Calculations on arsenic(III) sulfide (#185) with vdW-DF-cx yield an atomic volume of 23.9 A^3/atom. In the lab, As2S3 (P21/c) shows a volume of 23.38 Å³/atom (diffraction). With r2SCAN+U, we obtain for NaV3O6 (Cmcm) an atomic volume of 12.7 A^3/atom. With DFT-PBE, we obtain for ErW2B2 (#15) an atomic volume of 15.0 A^3/atom. Calculations on cesium silver bismuth chloride double perovskite (#225) with r2SCAN+rVV10 yield an atomic volume of 30.8 A^3/atom. When it is measured, the volume is 31.43 Å³/atom (293 K, diffraction).